Simulation summary

ZnTlSbBr6 [P312] / HSE06 hybrid DFT / mean atomic volume 35.5 A^3/atom
MAX-phase InZr2N / HISS / mean atomic volume 17.2 A^3/atom
SrSnHf2O6 [P4/mmm] / MS2 / mean atomic volume 13.8 A^3/atom
Ti2Pt6B [Fm-3m] / MACE-MPA-0 (machine-learned potential) / mean atomic volume 14.9 A^3/atom
Ru2Sr2CP2 [C2/m] / r2SCAN meta-GGA / mean atomic volume 19.0 A^3/atom
C6H5IN2 [P-1] / DFT-LDA / mean atomic volume 12.5 A^3/atom
GaAlNBi [P3m1] / r2SCAN meta-GGA / mean atomic volume 20.2 A^3/atom
Y4P3Bi [Pm-3m], at 2 GPa / HSE06 hybrid DFT / mean atomic volume 24.3 A^3/atom
RbCs2AsF6 [Fm-3m], biaxially strained by -2.4% in the (110) plane / r2SCAN meta-GGA / mean atomic volume 20.4 A^3/atom
AlAg2 [Cmcm] / r²SCAN+SOC / mean atomic volume 16.4 A^3/atom
HfPo [P63/mmc] / HISS / mean atomic volume 25.4 A^3/atom [measured: volume = 23.95 Å³/atom (diffraction)]
YSc2Hf3N6 [C2/m], +3% biaxial strain in the (010) plane / r2SCAN meta-GGA / mean atomic volume 12.5 A^3/atom
CdK2SiTe4 [I-42m] / DFT (PBEsol) / mean atomic volume 31.9 A^3/atom
CCl3F3Si [C2/m] / SevenNet-l3i5+D3(BJ) (machine-learned potential) / mean atomic volume 21.5 A^3/atom [measured: volume = 21.24 Å³/atom (diffraction)]
KB2SbO6 [R-3] / HSE06 hybrid DFT / mean atomic volume 12.7 A^3/atom [measured: KB2SbO6 (Cc): volume = 12.15 Å³/atom (293 K, diffraction)]
zinc blende HgTe / r2SCAN meta-GGA / mean atomic volume 35.6 A^3/atom [measured: volume = 34.01 Å³/atom (diffraction)]
CSe2 [P42/mnm], at 4.5 gigapascals / rVV10 / mean atomic volume 22.6 A^3/atom
Al8Cu [I4/mmm] / r2SCAN meta-GGA / mean atomic volume 15.4 A^3/atom
Pd2Ta3 [I4/mmm], biaxially strained by -1.5% in the (100) plane / EAM (force field) / mean atomic volume 17.2 A^3/atom
TiZr3Sb4 [P-3m1] / DFT (PBEsol) / mean atomic volume 23.3 A^3/atom
Zr2TiRh3 [Immm], +1.5% uniaxial strain along [001] / PET-OMat-S (machine-learned potential) / mean atomic volume 17.4 A^3/atom
In3PtNi [P2/m] / DFT (PBEsol) / mean atomic volume 18.7 A^3/atom
SiH4 [I-43m], biaxially strained by -1.6% in the (111) plane / DFT-LDA / mean atomic volume 10.3 A^3/atom
ZnNi5 [P6/mmm] / r2SCAN meta-GGA / mean atomic volume 12.0 A^3/atom
Cd4PbTe5 [R3m] / r2SCAN meta-GGA / mean atomic volume 37.5 A^3/atom
FeCuCl3Br [P1] / HSE06 hybrid DFT / mean atomic volume 29.8 A^3/atom
Ti3HfSi4 [Pmmm] / r2SCAN meta-GGA / mean atomic volume 15.2 A^3/atom
PtV5Nb3 [Imm2] / DFT (PBEsol) / mean atomic volume 14.7 A^3/atom
Ga4BAs2Sb3 [Imm2] / DFT (PBEsol) / mean atomic volume 23.7 A^3/atom
AlNiIrCo [Pmmm] / DFT (PBEsol) / mean atomic volume 12.0 A^3/atom
HfSnSe4 [P-3m1] / rev-vdW-DF2 / mean atomic volume 25.7 A^3/atom
NiMnCo2Ru4 [Amm2] / DFT (PBEsol) / mean atomic volume 11.8 A^3/atom